Calculated properties

Compound & Space group & Case & expt. & Functional & Remark & Calculated E_g [eV] \\
\hline
ordered Si0.125Ge0.875 & P3m1 & -4.5% [0001] uniaxial strain, lateral dimensions fixed & - & PBE0 & doubtful: the step to a band edge, which was taken from another method's bands, may not hold here & 0.4 \\
InGaCu2O4 & P-3m1 & - & - & HSE06 & - & 1.9 \\
Al3Hf2C4 & P63/mmc & +1.8% shear, axes [0001] and [1-100] & - & GGA-PBEsol & - & 0.0 \\
WReS4 & P-6m2 & on the lattice of TiReS4 & - & r²SCAN & - & 0.0 \\
Bi2Ag3K3 & P-6m2 & - & - & HSE03 & - & 0.0 \\
Zn3PAs & Cmme & at a pressure of 4 GPa & - & GGA-PBEsol & - & 0.0 \\
PbCdAu3 & P3m1 & [11-20] axis strained uniaxially by -1.5% & - & r²SCAN & - & 0.0 \\
Ti4N4SO & Cm & +1.12% shear strain between [001] and [010] & - & GGA-PBEsol & - & 1.8 \\
AlInPAs & Pmm2 & - & - & GGA-PBE & - & 0.9 \\
Al6P5As & C222 & - & - & LDA & - & 1.4 \\
Fe3Co3Si2 & R3m & - & - & PBE+D2 & - & 0.0 \\
ordered Hf0.5Zr0.5O2 & Pc & - & - & rSCAN & - & 4.5 \\
KScSiO4 & P63 & - & - & HSE06 & - & 5.9 \\
Zn3CdSeTe3 & Pmm2 & - & - & HSE06 & - & 2.0 \\
Na2TeO3 & Pma2 & +1.5% uniaxial strain along [100] & - & GGA-PBE & - & 2.6 \\
ordered PbS0.5Se0.5 & P-4m2 & - & PbS0.5Se0.5 (alloy, Fm-3m): band gap 0.33 eV (300 K) & LDA & - & 0.0 \\